First-principles data

With r2SCAN, we obtain for Na$_{3}$CeTi$_{2}$Se$_{6}$ (C2/m) an atomic volume of 23.7 Å³/atom. Calculations on Fe2CoPt2 (C2/m) with r2SCAN yield an atomic volume of 13.4 Å³/atom. With r²SCAN+rVV10, we obtain for BiAuTe (P3m1) an atomic volume of 26.8 Å³/atom. With r2SCAN, we obtain for Ti$_{4}$InSiN$_{2}$ (P-6m2) an atomic volume of 13.3 Å³/atom. With r2SCAN, we obtain for Sr$_{2}$Pd$_{4}$AlSn$_{3}$ (P-4m2) an atomic volume of 22.5 Å³/atom. Calculations on TaNb$_{2}$Pd$_{8}$ (C2/m) with r2SCAN yield an atomic volume of 15.5 Å³/atom. Calculations on InGa$_{5}$ (Immm) with r2SCAN yield an atomic volume of 20.2 Å³/atom. Calculations on Sc$_{3}$CuO (P4/mbm) with r2SCAN yield an atomic volume of 16.0 Å³/atom. Calculations on Ag$_{2}$MgPdF$_{6}$ (C2/m) with r2SCAN yield an atomic volume of 13.2 Å³/atom. Calculations on MnPa2S5 (Pbam) with r2SCAN yield an atomic volume of 20.3 Å³/atom. Calculations on Sr$_{2}$Au$_{6}$In (P-3m1) with r2SCAN yield an atomic volume of 22.8 Å³/atom. Calculations on V$_{3}$As$_{2}$ (C2/m) with r2SCAN yield an atomic volume of 15.2 Å³/atom. As measured, V3As2 (P4/m) has a volume of 14.78 Å³/atom (diffraction).